Al2SnO5 (space group Pnnm)
functional: DD-PBE0
computed min. direct gap: 5.711 eV

Cu2RhBr6 (space group R-3)
functional: HSE06+D3(BJ)
maximum local spin moment: 0.255 Bohr magnetons

Cs2KSnOF5 (space group I4mm), -0.8% [110] uniaxial strain
functional: HSE12
computed min. direct gap: 5.227 eV

Au2Cu3 (space group C2/m)
functional: EAM (force field)
compression modulus: 122 GPa

MgPdNiIn (space group F-43m)
functional: r²SCAN-L
density of electronic states g(E) within roughly 0.2 eV on either side of the Fermi level: 0.500 states/eV per atom
average vF: 7.077 10⁵ m/s

Ti2GaN (space group R-3m)
functional: MACE-MPA-0 (machine-learned potential)
remark: without LO-TO splitting
top zone-centre optical mode: 509 cm⁻¹

Zr2CoPtCu2Al2 (space group P-4m2)
functional: MACE-MPA-0 (machine-learned potential)
lowest zone-center optical phonon frequency (negative if imaginary): 42.31 cm⁻¹

ZrO2 (space group Pnma), at 1.5 GPa
functional: AM05
computed min. direct gap: 4.290 eV
lab value: ZrO2 (monoclinic, P21/c) at ambient pressure: smallest direct gap 5.3 eV (electron energy loss spectroscopy)

In3B2PAs4 (space group Imm2)
functional: MACE-MPA-0 (machine-learned potential)
average volume per atom: 22 Å³ per atom

CuC2N3 (space group Cmcm), -1% uniaxial strain along [001]
functional: HSE06+D3
computed electronic band gap: 4.0 eV

silver tetracyanoborate (space group P-43m)
functional: GAM
computed electronic band gap: 4.7 eV

Hf4RuRh (space group P4/mmm)
functional: PET-OMat-S (machine-learned potential)
compression modulus: 150 GPa

La2PdZnO6 (space group R-3)
functional: HSE06
ΔEf: -2.3 eV per atom

Fe2CoPt3 (space group Cmmm)
functional: EAM (force field)
lowest zone-center optical phonon frequency (negative if imaginary): 72.21 cm⁻¹

AlGa3O6 (space group R3), (0001) plane strained biaxially by +1%
functional: r2SCAN
cell parameter a: 4.987 angstrom
c-axis lattice parameter: 13.26 angstrom
mass density: 5.793 g/cm^3
mean NN distance: 1.917 angstrom
shortest center-to-vertex distance in the Al coordination polyhedron: 1.887 angstrom
distance from aluminum to the furthest atom in its first coordination sphere: 1.974 angstrom

FeS2I (space group C2/m), (001) plane strained biaxially by +1.5%
functional: r2SCAN
density of electronic states g(E) within roughly 0.4 eV on either side of the Fermi level: 0.538 states/eV per atom
maximum local spin moment: 0.803 Bohr magnetons